AlGa2N3 (Cmc21) was studied in r2SCAN, where its calculated widest gap near the Fermi level equals 3.177 eV and its calculated gap between filled and empty levels equals 3.177 eV. Experiment gives AlGa2N3 (alloy, P63mc) a band gap of 4.09 eV (film, photoluminescence peak). Within PBEsol, Va_Pt× in Cs2PtCl3F3 (Fmm2) (supercell size: 36 atoms) (remark: doubtful: the cell's symmetry or starting geometry may have kept it from a lower structure) is found to have a calculated widest gap near the Fermi level of 1.356 eV and a calculated gap between filled and empty levels of 1.356 eV. Within AM05, Ca3PbF8 (P4/mmm) is found to have a calculated widest gap near the Fermi level of 4.734 eV and a calculated gap between filled and empty levels of 4.734 eV. Within mBJ, Au substituting for Ag in AgCuS (Cmcm) (1 in 8) is found to have a calculated widest gap near the Fermi level of 0.659 eV and a calculated gap between filled and empty levels of 0.659 eV. Experimentally, undoped AgCuS (room-temperature orthorhombic (beta), Cmc21) has a band gap of 1.25 eV (powder, 300 K, diffuse reflectance). Al2SeS (R3m) was studied in PBEsol+D3, where its calculated widest gap near the Fermi level equals 1.150 eV and its calculated gap between filled and empty levels equals 1.150 eV. Ge5Si3 (P3m1) was studied in GFN1-xTB (tight binding), where its calculated widest gap near the Fermi level equals 0.211 eV and its calculated gap between filled and empty levels equals 0.211 eV. Ge substituting for Al (site 2 of 3) in GaAl3O6 (R3) (1 in 12) was studied in r2SCAN, where its calculated widest gap near the Fermi level equals 3.416 eV and its calculated gap between filled and empty levels equals 0.417 eV. When GaAl3O6 (alloy, R-3c) is measured, the band gap is 7.88 eV (film, XPS energy-loss onset). Within PBEsol, RbMgBO3 (P63/mmc) is found to have a calculated widest gap near the Fermi level of 4.085 eV and a calculated gap between filled and empty levels of 4.085 eV. Va_O× in Au2O (Pn-3m) (supercell size: 24 atoms) was studied in PBEsol0, where its calculated widest gap near the Fermi level equals 2.443 eV and its calculated gap between filled and empty levels equals 2.443 eV. As substituting for Te in Mo2S3Te (P3m1) (1 in 4) was studied in PBE0, where its calculated widest gap near the Fermi level equals 0.529 eV and its calculated gap between filled and empty levels equals 0.000 eV. In2GaAlAs4 (R3m) was studied in HSE06, where its calculated widest gap near the Fermi level equals 0.809 eV and its calculated gap between filled and empty levels equals 0.809 eV. Al_Ga× (6-fold site) in InGa2AlO6 (Cm) (supercell size: 30 atoms) was studied in vdW-DF, where its calculated widest gap near the Fermi level equals 2.123 eV and its calculated gap between filled and empty levels equals 2.123 eV. Within HSE06, Ga_Al in AlSb (1 in every 27 substituted) is found to have a calculated widest gap near the Fermi level of 1.836 eV and a calculated gap between filled and empty levels of 1.836 eV. In experiments on undoped AlSb (F-43m), the band gap is 1.6 eV (300 K). Within revPBE, Cl_O (site 2 of 3) in MgSiO3 (C2/m) (1 in every 18 substituted) is found to have a calculated widest gap near the Fermi level of 3.804 eV and a calculated gap between filled and empty levels of 0.000 eV. Experiment gives undoped MgSiO3 (enstatite, Pbca) a band gap of 8.8 eV (300 K, normal-incidence specular reflectance). In3Al3PAs5 (Pmm2) was studied in PBE, where its calculated widest gap near the Fermi level equals 0.537 eV and its calculated gap between filled and empty levels equals 0.537 eV. Ga5P2AsSb2 (Cm) was studied in HSE06@PBE, where its calculated widest gap near the Fermi level equals 1.269 eV and its calculated gap between filled and empty levels equals 1.269 eV.